Simulation summary

[r2SCAN+U] low-temperature tetragonal NiPr2O4 (remark: 4f moments left out): log moment slope with log volume = 0.09, hydrostatic bulk modulus = 139 GPa
[r2SCAN] FeDy2C4 (space group Ibam, No. 72) (remark: 4f moments left out): log moment slope with log volume = 3.49, hydrostatic bulk modulus = 153 GPa
[r2SCAN+U] NbV3P6O24 (space group P1, No. 1): log moment slope with log volume = 0.41, hydrostatic bulk modulus = 57.8 GPa
[r2SCAN+U] GaMnLa2O6 (space group P21/c, No. 14): log moment slope with log volume = 0.21, hydrostatic bulk modulus = 160 GPa
[r2SCAN+rVV10] Ca12P6N (space group R-3, No. 148): log moment slope with log volume = 0.21, hydrostatic bulk modulus = 48.1 GPa
[r2SCAN] ordered FeCoNiGa0.5Al0.5 (space group P-4m2, No. 115): log moment slope with log volume = 0.44, hydrostatic bulk modulus = 181 GPa
[r2SCAN] Sc3La (space group P-6m2, No. 187): log moment slope with log volume = 1.12, hydrostatic bulk modulus = 44.3 GPa
[r2SCAN] Au2PdMn (space group I-4m2, No. 119): log moment slope with log volume = 0.21, hydrostatic bulk modulus = 149 GPa
[r2SCAN] Mg5LaSr4 (space group P4/mmm, No. 123): log moment slope with log volume = 2.04, hydrostatic bulk modulus = 22.3 GPa
[r2SCAN] Al3Co5 (space group Cmmm, No. 65): log moment slope with log volume = 0.56, hydrostatic bulk modulus = 189 GPa
[r2SCAN] IrFe5Si2 (space group P-4m2, No. 115): log moment slope with log volume = 1.28, hydrostatic bulk modulus = 194 GPa
[r2SCAN] YTa2CrC4 (space group Cmcm): log moment slope with log volume = 4.05, hydrostatic bulk modulus = 235 GPa
[r2SCAN] IrYLa2 (space group Pnma, No. 62): log moment slope with log volume = 3.11, hydrostatic bulk modulus = 41.7 GPa
[r2SCAN] AuMnSc2C (space group P4/mmm, No. 123): log moment slope with log volume = 0.74, hydrostatic bulk modulus = 122 GPa
[r2SCAN] Rh2MnMg (space group Fm-3m, No. 225): log moment slope with log volume = 0.56, hydrostatic bulk modulus = 152 GPa
[r2SCAN] MnSi4P4 (space group P1, No. 1): log moment slope with log volume = 1.49, hydrostatic bulk modulus = 112 GPa
[r2SCAN] Fe3CoAs4 (space group Pm): log moment slope with log volume = 2.88, hydrostatic bulk modulus = 92.7 GPa
[r2SCAN] GaCrNbC (space group P-3m1, No. 164): log moment slope with log volume = 1.19, hydrostatic bulk modulus = 156 GPa
[r2SCAN] Ni7PtAs2 (space group I4/mmm): log moment slope with log volume = 5.83, hydrostatic bulk modulus = 186 GPa
[r2SCAN] Fe17Er2C3 (space group R-3m, No. 166) (remark: 4f moments left out): log moment slope with log volume = 0.72, hydrostatic bulk modulus = 155 GPa
[r2SCAN] YZn (space group Pnma): log moment slope with log volume = -0.57, hydrostatic bulk modulus = 62.0 GPa; vs experiment: YZn (Pm-3m): bulk modulus = 64.2 GPa (single crystal, from single-crystal elastic constants)
[r2SCAN] Ag5HfMg4 (space group P4/mmm, No. 123): log moment slope with log volume = 0.09, hydrostatic bulk modulus = 77.9 GPa
[r2SCAN] Co2MnHf (space group P4/mmm, No. 123): log moment slope with log volume = 0.70, hydrostatic bulk modulus = 165 GPa
[r2SCAN] Zr5Mg4 (space group I4/mmm, No. 139): log moment slope with log volume = 2.14, hydrostatic bulk modulus = 65.8 GPa